Simulation summary

According to vdW-DF2, 211 MAX phase Nb<sub>2</sub>AlC (remark: without LO-TO splitting) has a highest optical phonon frequency at Γ of 573 cm-1.
In experiments on KCl (Fm-3m), the highest zone-centre phonon is 145.4 cm⁻¹. According to PBE+D3, rock salt muriate of potash (Fm-3m) (remark: without LO-TO splitting) has a highest optical phonon frequency at Γ of 144 cm-1.
At the optB86b-vdW level, orthorhombic strontium bismuth niobium oxide (remark: without LO-TO splitting) shows a highest optical phonon frequency at Γ of 863 cm-1.
According to HSE06+D3, Ta2AlC MAX phase (P63/mmc) (remark: without LO-TO splitting) has a highest optical phonon frequency at Γ of 717 cm-1.
Experiment gives ErPO4 (I41/amd) a highest zone-centre phonon of 1058 cm⁻¹ (295 K, micro-Raman). At the PBE0 level, xenotime erbium(III) phosphate (remark: without LO-TO splitting) shows a highest optical phonon frequency at Γ of 1080 cm-1.
Experiment gives NiFe2O4 (alloy, Fd-3m) a highest zone-centre phonon of 705 cm⁻¹ (295 K, polarized Raman). At the B3LYP level, inverse spinel diiron nickel tetraoxide (Imma) (remark: without LO-TO splitting) shows a highest optical phonon frequency at Γ of 687 cm-1.
Experiment gives MnTiO3 (R-3) a highest zone-centre phonon of 684 cm⁻¹ (ilmenite, ceramic, 300 K, Raman spectroscopy). According to BEEF-vdW, pyrophanite (manganese metatitanate) (R-3) (remark: without LO-TO splitting) has a highest optical phonon frequency at Γ of 632 cm-1.
According to r²SCANh, RbClO<sub>3</sub> (rubidium chlorate) (R3m) (remark: without LO-TO splitting) has a highest optical phonon frequency at Γ of 977 cm-1.
According to PBE0, Be (beryllium) (P6<sub>3</sub>/mmc) (remark: without LO-TO splitting) has a highest optical phonon frequency at Γ of 715 cm-1.
Experiment gives TiS3 (P21/m) a highest zone-centre phonon of 556 cm⁻¹ (monoclinic, 300 K, Raman spectroscopy). According to RPBE, TiS<sub>3</sub> (titanium trisulphide) (P2<sub>1</sub>/m) (remark: without LO-TO splitting) has a highest optical phonon frequency at Γ of 552 cm-1.
In experiments on HgCl (I4/mmm), the highest zone-centre phonon is 279 cm⁻¹ (Raman and infrared spectroscopy). According to HSE06+D3, calomel (dimercury dichloride) (remark: without LO-TO splitting) has a highest optical phonon frequency at Γ of 277 cm-1.
When ZnGeP2 (I-42d) is measured, the highest zone-centre phonon is 399 cm⁻¹ (optical phonon spectroscopy). According to PET-MAD, harmonic, on a structure that the potential relaxed and DFT didn't, chalcopyrite zinc germanium diphosphide (I-42d) (remark: without LO-TO splitting) has a highest optical phonon frequency at Γ of 371 cm-1.